Simulation summary

According to LDA, GeMnO3 [R3c] has a calculated electronic band gap of 0.00 eV.

At the HSE06 level, rock-salt BrK [Fm-3m] shows a calculated electronic band gap of 5.55 eV. When it is measured, the band gap is 7.4 eV (rock salt, mostly low-temperature values).

At the HSE06@PBE level, Na6AsPSe8 [P-4] (-1.5% biaxial strain in the (001) plane) shows a calculated electronic band gap of 1.46 eV.

According to HSE06@PBE, O2PbZn [P4mm] has a calculated electronic band gap of 2.98 eV.

According to HSE06@PBE, Ge3Si3N8 [R3] (+2% biaxial strain in the (10-10) plane) has a calculated electronic band gap of 4.11 eV.

At the SCAN level, LaNiO3 [R-3c] shows a calculated electronic band gap of 0.00 eV. In the lab, it shows a band gap of 0 eV (a metal, no gap).

At the PBEsol level, CrCuO2 [C2/m] shows a calculated electronic band gap of 1.20 eV. Measurements on CrCuO2 (R-3m) find a band gap of 3.2 eV.

According to HSE06@PBE, LiInSe2 [Pna21] (-3% biaxial strain in the (010) plane, other dimensions held) has a calculated electronic band gap of 2.66 eV. In the lab, unstrained LiInSe2 (Pna21) shows a band gap of 2.86 eV.